Calculations on BaY2ZnO5 in Pnma with r2SCAN+rVV10 yield a mean atomic volume of 13.7 Å³/atom. In the lab, BaY2ZnO5 (Pnma) shows a volume of 13.81 Å³/atom (diffraction).
With HSE06+D3, we obtain for Bi3Ga2RhO9 in P-3 a mean atomic volume of 14.1 Å³/atom.
With r2SCAN+rVV10, we obtain for Cd4Te3Se in Pmm2 a mean atomic volume of 33.0 Å³/atom.
With r2SCAN, we obtain for Ca9W2O9 in P4/nmm a mean atomic volume of 14.0 Å³/atom.
With r2SCAN+U, we obtain for Sr7Cu24CdO32 in Cmmm a mean atomic volume of 13.1 Å³/atom.
With r2SCAN+rVV10, we obtain for LiAsTeO6 in P-31c a mean atomic volume of 10.9 Å³/atom.
Calculations on FeNiP in P-62m with r2SCAN yield a mean atomic volume of 11.0 Å³/atom.
With r2SCAN+rVV10, we obtain for RaBaPt in F-43m a mean atomic volume of 38.3 Å³/atom.
With r2SCAN+rVV10, we obtain for MoAs23Te24Se24 in P1 a mean atomic volume of 28.7 Å³/atom.
With r2SCAN, we obtain for LiY5Al3 in P6_3/mcm a mean atomic volume of 25.8 Å³/atom.
With r2SCAN, we obtain for Ti9H2 in R3m (no spin) a mean atomic volume of 14.6 Å³/atom.
Calculations on Zr3Al2Si in Cmcm with r2SCAN yield a mean atomic volume of 19.2 Å³/atom.